Simulation summary

Compound & Space group & System & Method & Remark & Formation energy per atom [eV atom⁻¹] & measured \\
\hline
Cu2GaAlO2Se2 & C2 & - & DFT-PBEsol & - & -0.95 & - \\
monoclinic AsCl$_{5}$ (arsenic pentachloride) & P2$_{1}$/c & - & PET-OMat-S (machine-learned potential) & doubtful: it includes the strain energy of another functional's geometry & -0.63 & - \\
full-Heusler MnCo$_{2}$Si & - & - & RPA@PBEsol & doubtful: it includes the strain energy of another functional's geometry & -0.38 & formation enthalpy = -169.6 kJ/mol (powder, 298 K, high-temperature direct synthesis calorimetry) \\
cubic Ag$_{6}$Bi$_{2}$SC$_{4}$O$_{16}$ & Fd$\bar{3}$ & - & TM & doubtful: it includes the strain energy of another functional's geometry & -0.84 & - \\
monoclinic C$_{18}$H$_{14}$N$_{2}$O$_{2}$Se$_{2}$ & P2$_{1}$/c & - & r2SCAN+D3(BJ) & - & -0.08 & - \\
monoclinic Y$_{3}$ScGeBiTe$_{2}$ & Pm & - & PET-OMat-S (machine-learned potential) & - & -1.12 & - \\
orthorhombic Hf$_{2}$NbGa & Cmcm & - & optPBE-vdW & doubtful: it includes the strain energy of another functional's geometry & -0.23 & - \\
trigonal LaTiNbO$_{6}$ & P$\bar{3}$1c & - & SevenNet-l3i5 (machine-learned potential) & - & -3.07 & - \\
Ba7In3O2 & Cmmm & - & DFT-HSE06 & - & -1.13 & - \\
tetragonal ScPb$_{2}$TaO$_{6}$ & P4/mbm & - & DFT-PBEsol & - & -2.40 & - \\
tetragonal CoCuAl$_{2}$ & I4/mmm & - & DFT-PBEsol & - & -0.41 & - \\
tetragonal Hf$_{4}$Pd$_{5}$In & P4/mmm & - & DFT-HSE06 & - & -0.73 & - \\
cubic TaO$_{2}$ (tantalum dioxide) & Fm$\bar{3}$m & - & RPA@r2SCAN & - & -2.52 & - \\
orthorhombic Ti$_{2}$Ta$_{3}$V$_{3}$ & Immm & - & SG4 & - & 0.04 & - \\
cubic LiNbOsSn & F$\bar{4}$3m & - & RPA@r2SCAN & doubtful: it includes the strain energy of another functional's geometry & -0.37 & - \\
rhombohedral MgSc$_{2}$Te$_{4}$ & R$\bar{3}$m & - & rev-vdW-DF2 & - & -1.09 & - \\
orthorhombic Zr$_{3}$Nb$_{3}$N$_{4}$O$_{6}$ & Amm2 & - & DFT-PBEsol & - & -2.28 & - \\
Zr$_{2}$AlC MAX phase & - & - & RPA@r2SCAN & - & -0.76 & - \\
CaC2 & P-1 & started as P-1 (form 2) & PBEsol+D3 & doubtful: it includes the strain energy of another functional's geometry & 0.08 & CaC2 (C11, I4/mmm): formation enthalpy = -0.207 eV/atom (298 K) \\
hexagonal Hf$_{2}$Zr$_{2}$Al$_{3}$ & P6/mmm & - & DFT-r2SCAN & - & -0.47 & - \\
trigonal NaCaInF$_{6}$ & P3 & - & DFT-HSE06 & - & -3.15 & - \\
tetragonal ScBiS & P4/nmm & - & PET-OMat-S (machine-learned potential) & - & -0.88 & - \\
tetragonal Cu$_{4}$MnTe$_{4}$ & I$\bar{4}$2m & - & DFT-r2SCAN & - & -0.19 & - \\
rhombohedral InCuO & R$\bar{3}$m & - & DFT-PBEsol & - & -0.36 & - \\